Simulation summary

Calculations on orthorhombic Au3Ge (Pmmn) with HSE06 yield an average DOS within approximately ±0.2 eV of the Fermi level of 0.203 states/eV per atom.
Calculations on hexagonal TaCu5 (P-62m) with r2SCAN yield an average volume per atom of 12.6 Å^3/atom.
Calculations on anti-NiAs-type niobium nitride ([11-20] axis strained uniaxially by +3%) with r2SCAN yield an average DOS within approximately ±0.2 eV of the Fermi level of 0.185 states/eV per atom, an average vF of 4.697 10⁵ m/s, an energy relative to the unstrained structure of 14.39 meV per atom and a uniaxial stress (tension positive) of 14.43 GPa.
With HSE06, we obtain for monoclinic TaCr2Mo8 (C2/m) a calculated VBM–CBM gap of 0.00 eV.
Calculations on monoclinic LiNb13O33 (C2/m) with HSE06 yield an average volume per atom of 13.9 Å^3/atom.
Calculations on monoclinic ruthenium tetroxide (C2/c) ((001)-plane biaxial strain: +2%, cell clamped out of plane) with r2SCAN+D3(BJ) yield an electron effective mass m* of 2.36 m_e.
With TASK, we obtain for orthorhombic La4PdAg3 (Pmm2) a calculated VBM–CBM gap of 0.00 eV.
Calculations on SrCrFeP2 (I-4m2) with r2SCAN yield an average DOS within approximately ±0.2 eV of the Fermi level of 0.468 states/eV per atom, a spin polarization near the Fermi level of -10.39 %, a Voigt–Reuss–Hill shear modulus of 51.10 GPa, a polycrystalline Young's modulus (Hill) of 127.8 GPa, a c11 of 175.9 GPa and a c12 of 62.99 GPa.
With PBEsol, we obtain for orthorhombic PtGeF4 (Pmn2_1) (remark: doubtful) an average volume per atom of 14.5 Å^3/atom.
Calculations on rhombohedral Cd3Be2Se3Te2 (R3m) (external pressure of 4 GPa) with SevenNet-0 (machine-learned potential) yield an average volume per atom of 20.6 Å^3/atom.
With PET-OMat-S (machine-learned potential), we obtain for tetragonal MgMnSi (P4/nmm) ([001] axis strained by +2.4%, remaining dimensions unchanged) an energy relative to the unstrained structure of 4.307 meV per atom and a uniaxial stress (tension positive) of 3.585 GPa.
With PBEsol+DMFT, we obtain for hexagonal Zr6FeBi2 (P-62m) a largest paramagnetic-state d-shell local moment at long times of 0.417 μ_B, a highest instantaneous on-site magnetic moment of the d electrons of 1.831 μ_B and a quasiparticle mass enhancement of 1.124.
Calculations on La2Cu4GeSb3 (P-4m2) with mBEEF yield an average volume per atom of 20.5 Å^3/atom.
Calculations on cubic TiS2 (Fd-3m) with LDA yield an average volume per atom of 17.8 Å^3/atom. In experiments on TiS2 (C2/m), the volume is 39.12 Å³/atom (diffraction).
With r2SCAN+D3(BJ), we obtain for monoclinic C10H4Br2N4S4 (P2_1/c) (external pressure of 1 GPa) an a of 11.03 Å, a lattice parameter b of 6.117 Å, a c-axis lattice parameter of 10.56 Å, a theoretical density of 2.314 g cm⁻³, a mean NN distance of 1.347 Å and a shortest H–neighbor distance in the first coordination shell of 1.078 Å. In the lab, C10H4Br2N4S4 (P21/c) shows a = 11.234, b = 6.05, c = 11.38 Å (single crystal, 296 K, single-crystal X-ray diffraction, on the paper's own axes).
With rev-vdW-DF2, we obtain for MnPtO4 (C2/m) a Voigt–Reuss–Hill shear modulus of 45.17 GPa, a polycrystalline Young's modulus (Hill) of 111.7 GPa, a maximum local spin moment of 2.833 μ_B and a VRH Poisson's ratio of 0.236.